Simulation summary

Task: estimate the PET-OMat-S (machine-learned potential) result for orthorhombic AgIrSc₂ (Immm, #71).
Answer: highest zone-center phonon frequency of the computed cell 262.8 cm-1

Q: What does AM05 give for cubic NiMoTiHf (F-43m, #216)?
A: The formation energy is -0.24 eV/atom.

Task: estimate the HSE06+D3(BJ) result for trigonal PtSnS₃Te (P3m1, #156).
Answer: calculated band-gap energy 0.35 eV

Q: What does MACE-MPA-0+D3(BJ) (machine-learned potential) give for In2PSb (R3m)?
A: The lowest ω_opt(Γ) (< 0 if imaginary) is 25.83 cm-1.

Q: What does PBEsol give for cubic SnInSb (F-43m, #216) (remark: without LO-TO splitting)?
A: The maximum zone-center phonon frequency (no LO-TO splitting) is 105 cm-1.

Q: What does r2SCAN+SOC give for tetragonal Ir₂CaBaN₂ (P-4m2, #115)?
A: The atomic volume is 18.6 Å3/atom.

Q: What does PBEsol give for In4SSe (C2/m) (-1% biaxial strain in the (001) plane) (remark: without LO-TO splitting)?
A: The maximum zone-center phonon frequency (no LO-TO splitting) is 185 cm-1.

Task: estimate the PET-OMat-S (machine-learned potential) result for orthorhombic Pt₃RhB₄ (C222, #21).
Answer: atomic volume 13.7 Å3/atom

Task: estimate the PET-OMat-S (machine-learned potential) result for hexagonal Al₂Rh₃La (P6/mmm, #191).
Answer: lowest ω_opt(Γ) (< 0 if imaginary) 24.73 cm-1

Q: What does AM05 give for cubic NiTa₃ (Pm-3n, #223)?
A: The mean density of states in a window of roughly ±0.2 eV centred on EF is 0.989 states/eV per atom.

Q: What does r2SCAN give for monoclinic Ag₄KCsRb₂Se₄ (C2/m, #12) (remark: without LO-TO splitting)?
A: The maximum zone-center phonon frequency (no LO-TO splitting) is 172 cm-1.

Task: estimate the PBEsol result for BaGeF6 (R-3).
Answer: εs 7.1

Task: estimate the PBEsol result for K4PtP2S8 (P-1).
Answer: incompressibility 15 GPa

Q: What does MACE-MPA-0 (machine-learned potential) give for tetragonal Ga₂ZnS₄ (P-42m, #111) (remark: without LO-TO splitting)?
A: The maximum zone-center phonon frequency (no LO-TO splitting) is 324 cm-1.

Task: estimate the AM05 result for tetragonal Zn₂GeSiN₄ (I-42m, #121) (-3% [001] uniaxial strain, lateral dimensions fixed).
Answer: energy relative to the unstrained structure 9.236 meV atom⁻¹ and uniaxial stress (+ tensile, − compressive) -9.375 GPa

Q: What does r2SCAN give for orthorhombic Pb₃Ge₅ (Amm2, #38)?
A: The maximum first-shell bond length around lead is 2.892 Å.

Q: What does LDA give for tetragonal BeLi₂SiTe₄ (I-4, #82) (at 4 GPa)?
A: The calculated minimum direct band gap is 1.917 eV.

Task: estimate the optB88-vdW result for cubic NbGaBa₂O₆ (Fm-3m, #225) (-1.5% equibiaxial strain in (111)).
Answer: energy relative to the unstrained structure 6.960 meV atom⁻¹ and average in-plane stress (σxx + σyy)/2 (tensile > 0) -5.374 GPa

Q: What does PET-OMat-S+D3(BJ) (machine-learned potential) give for tetragonal BaSe₃ (P-42₁m, #113)?
A: The formation energy is -1.07 eV/atom.

Task: estimate the HSE06 result for WMo2Pt (Ama2).
Answer: calculated band-gap energy 0.00 eV

Task: estimate the r2SCAN+D3(BJ)-ATM result for rhombohedral In₅NP₂As₂ (R3m, #160) (at 4 GPa).
Answer: atomic volume 23.2 Å3/atom

Task: estimate the r2SCAN50 result for orthorhombic ZnYCsSe₃ (Cmcm, #63).
Answer: atomic volume 30.3 Å3/atom
Experiment gives it a volume of 29.82 Å³/atom (153 K, diffraction).

Q: What does PBEsol give for L12 AgPt₃ (remark: without LO-TO splitting)?
A: The maximum zone-center phonon frequency (no LO-TO splitting) is 205 cm-1.

Q: What does r2SCAN give for V3Mo2 (R-3m) (-2.25% uniaxial strain along [0001])?
A: The atomic volume is 14.1 Å3/atom.